Computed values

[Tersoff (force field)] ordered Ge0.25Si0.75 [C2]: V/N = 22 A^3/atom
[GGA-PBE] TiCoNi2Al2 [P3m1], +3% equibiaxial strain in (0001), other strain components zero: electronic DOS in a window of about ±0.2 eV centered on the Fermi energy = 0.853 states/eV per atom, strain energy per atom = 25.87 meV per atom, average of the two in-plane principal stresses (tension taken as positive) = 10.60 GPa
[DFT-LDA] CuCr2S4 [P2/m]: electronic DOS in a window of about ±0.2 eV centered on the Fermi energy = 0.582 states/eV per atom, spin polarization near E_F = 87.29 %, maximum local spin moment = 2.602 μ_B
[GGA-PBE] PbGeC2 [P-4m2], uniaxial strain ε = +1% along [110] (remark: doubtful: the gap is so narrow that the bands may be crossed or inverted): calculated band gap E_g = 0.0 eV
[GGA-PBE] bcc In: bulk modulus B_0 = 33 GPa [experiment: In (fct, I4/mmm): bulk modulus 41.1 GPa]
[GGA-PBE] trigonal Te [P3221]: bulk modulus B_0 = 21 GPa [experiment: bulk modulus 23 GPa (measurement temperature between 1 and 300 K)]
[GGA-PBE] ordered SnS1.5Se0.5 [Ima2], biaxially strained by +0.5% in the (001) plane: V/N = 25 A^3/atom
[GFN1-xTB (tight binding)] Zr3PtS8 [R-3m], biaxially strained by -3% in the (11-20) plane: hole effective mass m_h* harmonically averaged over directions = 1.012 m0
[PET-OMat-S+D3(BJ) (machine-learned potential)] In8Te3Se3S2 [P3m1], uniaxial strain ε = -2.4% along [1-100]: V/N = 30 A^3/atom
[SevenNet-0+D3(BJ) (machine-learned potential)] wurtzite CdTe: formation energy = -0.4 eV/atom [experiment: CdTe (zincblende, F-43m): formation enthalpy -22.1 kcal/mol, or -0.479 eV/atom]
[GGA-PBE] SnSi3C2Ge2 [Amm2]: electronic DOS in a window of about ±0.2 eV centered on the Fermi energy = 0.215 states/eV per atom
[PBE+D3(BJ)] CdSnO2 [P4mm]: lattice parameter along the a axis = 3.968 Å, unit-cell parameter c = 4.326 Å, mass density = 6.416 g cm⁻³, average distance from each atom to its closest neighbor = 2.221 Å
[GLLB-SC] γ-Ge3N4 [Fd-3m]: calculated direct band gap = 3.050 eV
[SevenNet-0 (machine-learned potential)] Ta5TiC3Si3 [Cm]: V/N = 14 A^3/atom
[GGA-PBEsol] InAlO3 [R3c], biaxially strained by +3% in the (11-20) plane: V/N = 11 A^3/atom
[DFT-LDA] ordered Mg0.2Zn0.8S [R3m], biaxially strained by +1% in the (0001) plane: lattice parameter along the a axis = 3.824 Å, unit-cell parameter c = 46.25 Å, mass density = 3.795 g cm⁻³, average distance from each atom to its closest neighbor = 2.311 Å, distance from sulfur to the closest atom in its first coordination shell = 2.298 Å, d_max from S to its first coordination shell = 2.429 Å
[GGA-PBE] Sr2RuSnO6 [Fm-3m]: formation energy = -1.9 eV/atom
[GGA-PBEsol] Ru3Ir2Co [P-3m1], uniaxial strain ε = +1.5% along [0001]: V/N = 13 A^3/atom
[MACE-MPA-0 (machine-learned potential)] cubic LaFeO3 [Pm-3m]: V/N = 12 A^3/atom [experiment: LaFeO3 (Pnma): volume 12.11 Å³/atom (diffraction)]
[GGA-PBEsol] BaSrTi2O6 [Cm], biaxially strained by -0.8% in the (010) plane: average electron effective mass = 0.61 m0
[r²SCAN] GeSiO4 [P2], -1% uniaxial strain along [001] (remark: without LO-TO splitting): ω_max(Γ) = 1119 cm^-1
[SevenNet-l3i5 (machine-learned potential)] CuSbF4 [Cmmm]: minimum optical phonon frequency ω_min at the Γ point (imaginary modes negative) = -170.4 cm^-1
[r²SCAN] Ni3Au3Sn2 [R-3m]: V/N = 16 A^3/atom
[GGA-PBE] TaS2, sheet: electronic DOS in a window of about ±0.2 eV centered on the Fermi energy = 0.487 states/eV per atom, average in-plane Young's modulus of the sheet = 96.62 N/m